Computed values

r²SCAN predicts that NbCrAlC (P-6m2) has a DOS within ~0.2 eV of EF of 0.590 states/eV per atom.
GGA-PBEsol predicts that tetragonal tungsten disilicide (#139) has a lattice parameter a of 3.204 Å, a lattice parameter c of 7.819 Å, a density of 9.929 g/cm3, a mean nearest-neighbour distance of 2.595 Å and a smallest interatomic separation of 2.588 Å. Measurements on it find a = 3.212, c = 7.835 Å (MoSi2 type) and a density of 9.75 g/cm³ (MoSi2 type (C11b), X-ray density).
r²SCAN predicts that the (001) surface of rock-salt HfC (Fm-3m) (11.5 Å film) has a vacuum work function of 4.17 eV. In the lab, HfC (Fm-3m) shows a work function of 4.63 eV.
GGA-PBEsol gives Sn2SiGeO8 (#71) a formation energy per atom of -1.95 eV per atom.
PBE+D4 gives lanthanum sesquicarbide (La2C3) (#220) a DOS within ~0.4 eV of EF of 0.656 states/eV per atom.
GGA-PBE gives α-tin a lattice parameter a of 6.653 Å, a density of 5.355 g/cm3, a mean nearest-neighbour distance of 2.881 Å and a shortest distance between non-H atoms of 2.881 Å. When it is measured, a = 6.489 Å (α, diamond, below 13 C) and the density is 5.75 g/cm³ (grey tin, 293 K).
WC predicts that TiSnO4 (#88) has a formation energy per atom of -2.30 eV per atom.
GGA-PBEsol gives a (010)-oriented surface of TiVO4 (#7) (9.1 Å film) (remark: doubtful) a DOS within ~0.2 eV of EF of 0.234 states/eV per atom and a spin polarization near EF of 97.65 %.
rev-vdW-DF2 predicts that a 2D form of ZrPtSe3Te (#8) (1 layer) (remark: doubtful: the k-mesh, or the interpolation on it, may be too coarse) has a DOS within ~0.2 eV of EF of 0.250 states/eV per atom.
HSE gives a neutral missing Cr atom (6-fold site) in a sheet of Cr3AlO4Cl4 (24-atom cell) a computed HOMO-LUMO gap of 0.623 eV, a net spin magnetic moment per cell of 12 μ_B and a max. atomic spin moment ms of 2.731 μ_B.
GGA-PBEsol predicts that a neutral N vacancy (next to 1 In and 5 Sc) in Sc5InN6 (C2/m) (24-atom cell, from the pure elements) has a formation enthalpy of 2.92 eV.
HSE gives a (110)-oriented surface of roquesite (copper indium sulfide) (3.9 Å film) an electron affinity χ of 3.73 eV. Experimentally, CuInS2 (chalcopyrite, I-42d) has an electron affinity of 4.04 eV.
PBE0@PBE predicts that a (10-10) thin film of cadmium selenide (CdSe) (about 15 Å thick, with S for the outermost Se) has a computed E_gap of 2.57 eV.
r2SCAN+D3(BJ) predicts that Ga4Te3Se (P3m1) has a lattice parameter a of 3.997 Å and a lattice parameter c of 16.72 Å.
GGA-PBEsol predicts that Hf2Zr2S4TeSe3 (#1) has a volume of 30.8 Å³ per atom.
PET-OMat-S (machine-learned potential) predicts that a neutral interstitial H atom in 2H-aluminum nitride (36-atom cell, Al-rich) has a formation enthalpy of 2.81 eV.
GGA-PBEsol predicts that SnC2Si5 (#8) has a DOS within ~0.4 eV of EF of 0.241 states/eV per atom and a Γ-point frequency of the computational cell's topmost phonon branch of 835.8 1/cm.
GGA-PBEsol gives a (001)-oriented surface of AgCuSn (#139) (6.6 Å film) a mean nearest-neighbour distance of 2.766 Å, a z_max − z_min of the slab's atomic positions of 4.562 Å and a smallest interatomic separation of 2.727 Å.
HSE06@PBE predicts that a (100)-oriented surface of HZO (HfZrO4) (#59) (7.2 Å film) has a computed E_gap of 5.48 eV.
DFT-LDA predicts that In3GaTe4 (#121) (remark: doubtful: it includes the strain energy of another functional's geometry) has a formation energy per atom of -0.24 eV per atom.
DFT-LDA predicts that a neutral missing Ag atom (site 2 of 8) in AuAg2 (#8) (36-atom cell, Au-rich) (remark: doubtful: it includes the strain energy of another functional's geometry) has a formation enthalpy of 1.30 eV.
PBE+D3(BJ) predicts that a 2D form of Hf3TaSe8 (#12) (1 layer) has a cleavage energy of 0.47 J/m2.
PET-OMat-S+D3(BJ) (machine-learned potential) gives a neutral Ga vacancy (site 3 of 3) in InGa3Se4 (P3m1) (32-atom cell, from the pure elements) a formation enthalpy of 2.33 eV.
HSE06@PBE gives a (11-20)-oriented surface of MgZnTe2 (#160) (11.0 Å film) a computed E_gap of 2.74 eV.
SevenNet-l3i5 (machine-learned potential) gives InAlO3 (#161) an isotropic shear modulus μ (Hill approximation) of 91.94 GPa, a VRH-averaged elastic modulus E of 233.1 GPa, an elastic constant C11 of 346.6 GPa, an elastic constant C12 of 144.8 GPa, an elastic constant C13 of 82.44 GPa and an elastic constant C33 of 238.7 GPa.
r2SCAN+rVV10 gives LaPd2Ge2 (#139) a computed E_gap of 0.00 eV. Measurements on LaPd2Ge2 (I4/mmm) find a band gap of 0 eV (a metal, no gap).
GGA-PBEsol predicts that a (010)-oriented surface of Ta3NbC4 (#12) (7.9 Å film) has a vacuum work function of 4.05 eV.
HSE predicts that a (11-20)-oriented surface of In3As2Sb (#156) (6.6 Å film) has an electron affinity χ of 4.33 eV.
DFT-LDA predicts that cubic SrF2 (Fm-3m) has a computed E_gap of 6.64 eV.
PET-OMat-S (machine-learned potential) gives a substitutional Ge impurity at the Al site (site 2 of 3) in In2GaAl3N6 (#156) (1 in 9) a ΔE_sub of 2.90 eV.
DFT-LDA gives a (010)-oriented surface of Ni2GeSi (#26) (5.7 Å film) (remark: doubtful: it includes the strain energy of another functional's geometry) a γ_surf of 2.40 J/m2.
GGA-PBE predicts that elemental silver (Ag) (#225) (remark: doubtful: the k-mesh, or the interpolation on it, may be too coarse) has a DOS within ~0.4 eV of EF of 0.315 states/eV per atom.